Calculated properties

GGA-PBEsol gives cubic Li2S (external pressure of 3 GPa) a lowest q = 0 optical phonon frequency ν_opt (minus sign if imaginary) of 373.7 cm-1, a κl,avg (300 K) of 19.98 W/(m·K) and an average lattice thermal conductivity of the isotopically pure crystal at 300 K of 21.02 W/(m·K).
GGA-PBE gives CaSi2Ge2 (P-3m1) a N(E) within ~0.2 eV of EF of 0.260 states/eV per atom.
RPBE gives B2 ZnAu (Pm-3m) a N(E) within ~0.2 eV of EF of 0.232 states/eV per atom, an unscreened plasma energy averaged over polarisation directions of 9.275 eV and a directionally averaged resistivity–mean free path product of 8.417 10⁻¹⁶ Ω m².
PET-OMat-S (machine-learned potential) predicts that β-Mg3As2 (P-3m1) has an average volume per atom of 21.6 Å³ per atom. When Mg3As2 (Pn-3m) is measured, the volume is 22.70 Å³/atom (diffraction).
GGA-PBEsol gives scheelite-type CaMoO4 a me* of 2.67 m₀.
GGA-PBEsol gives MgZnO2 (P-6m2) a Debye temperature (elastic) of 506.1 K.
PBE+D4 predicts that defect chalcopyrite CdGa2Te4 (keeping the CdIn2Te4 lattice) has a calculated smallest direct gap of 0.909 eV.
DFT-LDA predicts that InAl2P2N (I-4m2) has an E_f of -0.57 eV/atom.
non-SCC DFTB (tight binding) predicts that BN (F-43m) (-2% uniaxial deformation along [110]) has an average volume per atom of 6.2 Å³ per atom. In experiments on unstrained BN (F-43m), the volume is 5.91 Å³/atom (diffraction).
PET-OMAD-S (machine-learned potential) predicts that In3STe2 (P-3m1) has an average volume per atom of 26.6 Å³ per atom.
GGA-PBEsol predicts that NaLi2Rh3O6 (C2/m) has an E_f of -1.27 eV/atom.
GGA-PBEsol gives RbK3F4 (Pm-3m) a me* of 0.52 m₀.